First-principles data

Zr3GaC4 [Pm-3m, No. 221]
functional: r²SCAN
shear modulus: 130 GPa
Young's modulus: 322 GPa

Sr3TeO6 [P21/c, No. 14]
functional: r²SCAN
formation energy: -2.6 eV/atom

YSbSe3 [R3m, No. 160]
functional: HSE
calculated least direct gap: 1.38 eV
calculated band gap with spin-orbit coupling: 1.12 eV

CsHg2Br4 [P-1, No. 2]
functional: r2SCAN+rVV10
calculated band gap: 2.4 eV

zinc-blende CdS [F-43m, No. 216]
functional: r2SCAN+rVV10
density: 4.79 g/cm³
cohesive energy: 2.99 eV/atom
experimental value: density = 4.83 g/cm³ (cubic, 298 K); CdS (P63mc): cohesive energy = 538 kJ/mol (heats of formation)

Pr5CuBi3 [P63/mcm, No. 193]
functional: r2SCAN+rVV10
density: 8.71 g/cm³
energy above competing phases: 18 meV/atom
states at Fermi level: 0.79 per eV per atom

Hf2ZrSi2 [P4/mbm, No. 127]
functional: Eliashberg theory (on r2SCAN's linear response, with PBEsol's spin-orbit correction)
product of λ and the phonons' mean square energy in r2SCAN, with any correction for spin-orbit coupling: 252 meV²
logarithmic mean energy of the phonons that couple: 19.4 meV

chalcopyrite-type NaPN2
functional: r2SCANh, of the electrons alone, at long wavelengths
birefringence: 0.014
refractive index: 1.918

CaBi2Te4 [R-3m]
functional: derived from AMSET without the carriers' screening of phonons (r2SCAN's bands fitted to HSE06's, with spin-orbit coupling), and from the phonons' Boltzmann equation (r2SCAN+rVV10)
peak figure of merit with electrons at 600 K for the lattice scaled from 300 K: 0.215

Y4O4S3 [Amm2, No. 38]
functional: r2SCAN+rVV10
volume: 17 Å³/atom

Ca2FeAlPO3 [P4/nmm, No. 129]
functional: r²SCAN
density: 3.93 g/cm³
energy above competing phases: -17 meV/atom
cohesive energy: 5.56 eV/atom

Cu2As [P4/nmm, No. 129]
functional: r2SCAN+rVV10
bulk modulus: 126 GPa

Ba6Ga2O8(O2) [I4/m], temperature: 300
functional: r²SCAN
lattice thermal conductivity in its best direction at 300 K by the Boltzmann equation in r2SCAN: 1.54 W/(m K)
mean lattice thermal conductivity with one isotope of each element at 300 K by the Boltzmann equation in r2SCAN: 1.53 W/(m K)
share of the heat-carrying phonons' scattering that is by four-phonon collisions at 300 K by the Boltzmann equation in r2SCAN: 13.3 %
free path beyond which half of the heat is carried at 300 K by the Boltzmann equation in r2SCAN: 6.8 nm
lattice thermal conductivity along a at 300 K by the Boltzmann equation in r2SCAN: 1.52 W/(m K)
lattice thermal conductivity along b at 300 K by the Boltzmann equation in r2SCAN: 1.52 W/(m K)

VTe2 [P-6m2, No. 187]
functional: r2SCAN+rVV10
density: 6.52 g/cm³
energy above competing phases: 138 meV/atom
cohesive energy: 3.72 eV/atom
states at Fermi level: 0.19 per eV per atom

Mn2AgZn9 [P4/mmm], (111) surface
functional: r²SCAN
work function: 4.2 eV

NaP [P212121]
functional: HSE
calculated least direct gap: 1.63 eV

TaNiAl [Amm2], (010) surface
functional: r²SCAN
surface energy: 2.4 J/m2

KTlGeSe3 [C2/m, No. 12]
functional: r2SCAN+rVV10
shear modulus: 7 GPa
Young's modulus: 18 GPa

MnSc2O4 [Fd-3m, No. 227]
functional: Boltzmann equation in r2SCAN
remark: without scattering by spins
ratio of the best direction's lattice thermal conductivity to the worst's at 300 K by the Boltzmann equation in r2SCAN: 1.00
lattice thermal conductivity in its worst direction at 300 K by the Boltzmann equation in r2SCAN: 17.22 W/(m K)
mean lattice thermal conductivity at 300 K by the Boltzmann equation in r2SCAN: 17.22 W/(m K)

LaTaO4 [Cmc21, No. 36]
functional: r2SCAN+rVV10
volume: 14 Å³/atom
experimental value: volume = 13.72 Å³/atom (diffraction)

Ga8BiAs7 [F-43m, No. 216]
functional: HSE
calculated band gap: 0.6 eV

In2Si2O7 [C2/m, No. 12]
functional: G0W0 with spin-orbit coupling
calculated band gap: 5.8 eV

ZnAlPSe [R3m, No. 160]
functional: r2SCAN+rVV10
bulk modulus: 79 GPa

ScMg2Rh3 [P4/mmm, No. 123]
functional: r²SCAN
formation energy: -0.7 eV/atom